Q: What does MACE-MPA-0 (machine-learned potential) give for tetragonal As2 Ga1 In2 Sb1 (I-4m2)?
A: The volume per atom is 29.8 Å^3/atom.

Q: What does r²SCAN give for a (11-20)-oriented rhombohedral Al1 Ba1 Zn2 surface (R3m) (6.5 Å thick)?
A: The mean nearest-neighbour distance is 2.782 Å, the film thickness measured between the outermost atomic centers is 5.072 Å and the minimum nearest-neighbour distance is 2.547 Å.

Q: What does LDA give for L21 NbRu2Al?
A: The near-Fermi-level density of states (DOS, window half-width ≈ 0.4 eV) is 0.135 states/eV per atom.

Q: What does vdW-DF3-opt1 give for a (100)-oriented tetragonal B2 Ta2 W1 surface (P4/mbm) (9.1 Å thick) (remark: doubtful: it includes the strain energy of another functional's geometry)?
A: The surface energy is 4.04 J m-2.

Task: estimate the HSE06 result for a (001)-oriented rock-salt strontium sulfide surface (17.9 Å thick).
Answer: calculated energy band gap 3.50 eV
Measurements on bulk SrS (rock salt, Fm-3m) find a band gap of 4.3 eV (indirect).

Q: What does HSE06 give for a neutral Cs-site vacancy in cubic Cs2 F6 K1 Mo1 (Fm-3m) (relative to the pure elements, supercell of 30 atoms) (remark: doubtful: it includes the strain energy of another functional's geometry)?
A: The formation energy is 3.00 eV.

Task: estimate the LDA result for cubic Rh4 Sm3 Y1 (Im-3m).
Answer: magnetic moment per atom 2.03 μB per atom

Q: What does HSE06 give for a neutral Sc-on-In antisite defect in trigonal Au3 In1 Sc2 (P-3m1) (supercell of 36 atoms)?
A: The near-Fermi-level density of states (DOS, window half-width ≈ 0.4 eV) is 0.411 states/eV per atom.

Q: What does HSE06 give for SnSiO4 (F-43m) (remark: doubtful: the cell isn't fully relaxed)?
A: The calculated energy band gap is 5.02 eV.

Q: What does r2SCAN+rVV10 give for Zn on the Nb site in ferroelectric lithium niobate (R3c) (1 out of 8)?
A: The calculated largest energy gap near the Fermi level is 2.187 eV and the calculated gap between the highest occupied and lowest unoccupied levels is 0.685 eV.
Experiment gives undoped LiNbO3 (R3c) an optical gap of 3.81 eV (optical absorption).

Q: What does r2SCAN+D3(BJ)-ATM give for a neutral Zr-site vacancy in monoclinic Br6 Cu1 Zr1 (C2) (relative to the pure elements, supercell of 32 atoms) (remark: doubtful: it includes the strain energy of another functional's geometry)?
A: The formation energy is 9.85 eV.

Task: estimate the HSE06 result for Cu on the Os site in orthorhombic B4 Os1 Pu1 (Cmmm) (1 out of 4) (remark: not the ground state; doubtful: it includes the strain energy of another functional's geometry).
Answer: substitution energy E_sub 1.43 eV